Computed values

Formula, Symmetry, Theory, Average volume per atom [Å³/atom], experiment
Ba2 Pb1 Pt1, "Cmcm, orthorhombic", GGA-PBE, 35.6, -
Sc4Be3Ge4, P-6m2, r²SCAN, 16.6, -
As2 Gd1 K3 S8, "C2/c, monoclinic", r2SCAN+rVV10, 26.8, "volume 27.30 Å³/atom (200 K, diffraction)"
Cr1 H1 O4 Si1, "Pm, monoclinic", r2SCAN+U, 7.8, -
I1 O1 Tl3, "R-3, rhombohedral", r2SCAN+rVV10, 30.4, -
Br2 Cl2 O3 S2, "P-1, triclinic", r2SCAN+D4, 24.0, -
K2 Ni3 Se4, "Fddd, orthorhombic", r2SCAN+rVV10, 22.5, -
Al1 F1 H2 O2, "P21/c, monoclinic", r2SCAN+rVV10, 7.7, -
Ga2 Hf1 Te4, "P3m1, trigonal", r2SCAN+D4, 31.4, -
Cu1 In8 Sn1, "P4/mmm, tetragonal", r²SCAN, 24.7, -
Cl6 Lu1 Y1, "P312, trigonal", r2SCAN0, 31.7, -
B1 Ge1 Lu3, "Pm-3m, cubic", r²SCAN, 21.9, -